Q: What does rVV10 give for triclinic C30H12O4 (space group P-1, triclinic)?
A: The hole conductivity effective mass (directional harmonic mean) is 1.975 m0.

Task: estimate the HSE06+D3(BJ) result for monoclinic C9H3Cl2NO2S (space group C2/c, monoclinic).
Answer: cell volume per atom 13.1 Å^3/atom
Measurements on C9H3Cl2NO2S (C2/c) find a volume of 13.11 Å³/atom (120 K, diffraction).

Q: What does MACE-MPA-0 (machine-learned potential) give for cubic PdV3N (space group Pm-3m, cubic)?
A: The formation energy per atom is -0.63 eV atom⁻¹.

Q: What does SG4 give for tetragonal Pd2Ge (space group P4/nmm, tetragonal) (-1.2% equibiaxial strain in (001))?
A: The cell volume per atom is 14.9 Å^3/atom.

Task: estimate the r²SCAN result for monoclinic Pt2Fe2Zr4SbAs3 (space group C2, monoclinic) (-4.5% equibiaxial strain in (100), other strain components zero).
Answer: average distance from each atom to its closest neighbor 2.488 Å, minimum first-shell distance around As 2.474 Å and longest As bond length in the first coordination shell 3.124 Å

Q: What does PET-OMat-S (machine-learned potential) give for monoclinic V2CuSe4 (space group C2/m, monoclinic)?
A: The lowest optical-branch frequency at the BZ center (negative for an imaginary mode) is 70.34 cm^-1.

Q: What does AM05+SOC give for tetragonal NiPdFe (space group I4mm, tetragonal)?
A: The near-Fermi-level density of states (DOS, window half-width ≈ 0.2 eV) is 0.819 states/eV per atom, the largest atomic spin magnetic moment is 2.825 μB and the maximum absolute local orbital moment is 0.053 μB.

Task: estimate the rev-vdW-DF2 result for monoclinic CrPdSe4 (space group P2/m, monoclinic) (AFM, alternating (010) planes).
Answer: magnetization M 0.00 μ_B/atom

Q: What does MACE-MPA-0 (machine-learned potential) give for V3MoC4 (space group Imma)?
A: The Voigt–Reuss–Hill shear modulus is 182.6 GPa, the E_Hill is 465.7 GPa, the highest zone-center phonon frequency of the computed cell is 610.6 cm^-1, the ΔE vs. P4/mmm order is -4.153 meV atom⁻¹, the Voigt-Reuss-Hill Poisson ratio ν_VRH is 0.275 and the polycrystalline P-wave velocity is 9.463 km/s.

Task: estimate the GGA-PBEsol result for cubic perovskite BZO (remark: without LO-TO splitting).
Answer: ω_max(Γ) 502 cm^-1
In experiments on BaZrO3 (Pm-3m), the highest zone-centre phonon is 520 cm⁻¹ (cubic perovskite, ceramic, IR spectroscopy).

Task: estimate the rVV10 result for rhombohedral C4F6 (space group R-3m, rhombohedral) (+1% equibiaxial strain in (0001)).
Answer: energy relative to the unstrained structure 0.180 meV atom⁻¹ and ⟨σ_∥⟩ (tension positive) 0.208 GPa

Q: What does HSE06+D3 give for CH4N2Se (space group P21/c)?
A: The cell volume per atom is 13.1 Å^3/atom.